Simulation summary

Crystal & Space group & Case & Theory & Remark & Result & lab value \\
\hline
GeSn$_2$N$_4$ & I-42d, tetragonal & at a pressure of 8 GPa & revPBE & - & computed band gap 0.97 eV & - \\
La$_2$WO$_6$ & P2$_1$2$_1$2$_1$, orthorhombic & -1% strain applied along the [010] axis & r2SCAN & - & volume 14.8 Å³ per atom & unstrained La2WO6 (Pmn21): volume 15.04 Å³/atom (298 K, diffraction) \\
InAl$_2$GaO$_6$ & R3, rhombohedral & (0001) biaxial strain, ε = +3% & r2SCAN & without LO-TO splitting & top optical phonon 671 cm⁻¹ & - \\
MoReTe4 & P-6m2 & - & r2SCAN+rVV10 & - & density of states within about 0.2 eV of the Fermi level 0.332 states/eV per atom; spin polarisation near the Fermi level 74.51 %; largest spin moment on one atom 1.022 μB & - \\